Computed values

SCAN predicts that copper cadmium tin oxide (Cu$_2$CdSnO$_4$) (C2/m, No. 12) has a calculated band gap E$_g$ of 0.40 eV.

RPBE predicts that AlCaLiF$_6$ (LiCAF) has a calculated band gap E$_g$ of 7.95 eV. Experiment gives it a band gap of 12.65 eV (Li2ZrF6 type).

PBEsol gives nickel aluminum arsenide (Ni$_4$AlAs$_3$) (P$\bar{6}$m2, No. 187) ([0001] axis strained uniaxially by -0.5%) a cell volume per atom of 13.7 Å³/atom.

MS2 predicts that SnGeTe$_2$ (R$\bar{3}$m, No. 166) (+3.6% (0001) biaxial strain, out-of-plane dimension fixed) (remark: doubtful: the gap is so narrow that the bands may be crossed or inverted) has a calculated minimum direct band gap of 0.252 eV.

optB88-vdW predicts that tantalum niobium sulfide (Ta$_3$NbS$_8$) (Pmm2, No. 25) (-1% biaxial strain parallel to (010)) (remark: doubtful) has an electronic density of states near the Fermi level (within about 0.4 eV) of 0.623 states/eV per atom.

MACE-MPA-0 (machine-learned potential) gives Ti$_5$C$_2$N$_3$ (R$\bar{3}$m, No. 166) an elastic stiffness c44 of 207.9 GPa, a Poisson's ratio from the Hill-averaged bulk and shear moduli of 0.214, a longitudinal wave velocity of the polycrystalline aggregate of 10.22 km s⁻¹, an isotropic aggregate V$_S$ of 6.164 km s⁻¹ and a Debye temperature from elastic constants of 948.8 K. Measurements on Ti5C2N3 (alloy, Fm-3m) find a Poisson's ratio of 0.212 (298 K, sound velocity).

HSE06@PBE predicts that H$_2$CdGeO$_4$ (Pm, No. 6) (-1% biaxial strain parallel to (001)) has a calculated minimum direct band gap of 3.183 eV.

HSE06 gives PbCl2-type BaCl$_2$ a calculated minimum direct band gap of 6.350 eV.

PBE predicts that silver chromium telluride (AgCrTe$_2$) (R3m, No. 160) (+1% biaxial strain parallel to (0001)) has a net spin moment of 0.75 μB/atom.

PBE gives intermetallic MgLiSn (F$\bar{4}$3m, No. 216) a formation energy per atom of -0.10 eV atom⁻¹.

HSE06@PBE gives beta-quartz GeO$_2$ (P6$_2$22, No. 180) (pressure: 12 GPa) a calculated band gap E$_g$ of 5.39 eV. Experiment gives GeO2 (amorphous) at ambient pressure an optical gap of 5.6 eV (absorption edge, fused glass).

LDA gives MoNbCSi (P3m1, No. 156) a cell volume per atom of 12.7 Å³/atom.

HSE06 gives indium gallium nitride (InGaN$_2$) (R3m, No. 160) a calculated band gap E$_g$ of 1.10 eV. Experimentally, In0.5Ga0.5N (alloy, wurtzite, P63mc) has a band gap of 1.75 eV (film, 295 K, optical absorption).

r2SCAN gives zirconium tungsten molybdenum nitride (ZrWMo$_2$N$_4$) (P2/m, No. 10) (pressure: 3 GPa) an electronic density of states near the Fermi level (within about 0.2 eV) of 0.444 states/eV per atom.

TPSS predicts that Zr2InB (P63/mmc) has a calculated band gap E$_g$ of 0.00 eV.

LDA gives B2 CoAl (Pm-3m) (at 15 GPa) a calculated band gap E$_g$ of 0.00 eV. When CoAl (Pm-3m) at ambient pressure is measured, the band gap is 0 eV (metallic, no gap).